Computed values

At the r2SCAN level, orthorhombic Cu5 Fe1 [Cmmm] shows a formation energy of 0.11 eV per atom.
According to PBEsol, monoclinic Ga1 In3 S3 Te1 [Pm] (-1% biaxial strain parallel to (001)) has an energy relative to the unstrained cell of 1.151 meV/atom and a mean in-plane stress, positive in tension of -0.696 GPa.
In experiments on S2 Si1 (I-42d), the volume is 21.34 Å³/atom (diffraction). At the PBEsol level, monoclinic S2 Si1 [C2] shows a volume of 27.2 Å³ per atom.
According to HSE06, trigonal Al2 O1 Ti6 [P-3m1] (at a pressure of 3 GPa) has a theoretical band gap of 0.00 eV.
At the PBEsol level, Sc5InN6 [P4/mmm] (-3% biaxial strain in the (001) plane) (remark: doubtful: the gap is so narrow that the bands may be crossed or inverted) shows a theoretical smallest direct gap of 0.023 eV.
According to HSE06, Zr2SiGeO8 [I-4m2] has a theoretical band gap of 6.52 eV.
At the MVS level, tetragonal Mn2 Se4 Si1 [I-42m] shows an electron effective mass of 0.86 electron masses.
At the r2SCAN level, orthorhombic Al1 Ba3 Ge1 Sn2 [Imm2] shows a lattice constant a of 4.581 Å, a lattice constant b of 5.232 Å, a lattice constant c of 20.49 Å, a density of 5.065 g/cm³, a mean distance to the nearest neighbour of 3.051 Å and a shortest distance from Al to its first shell of neighbours of 2.507 Å.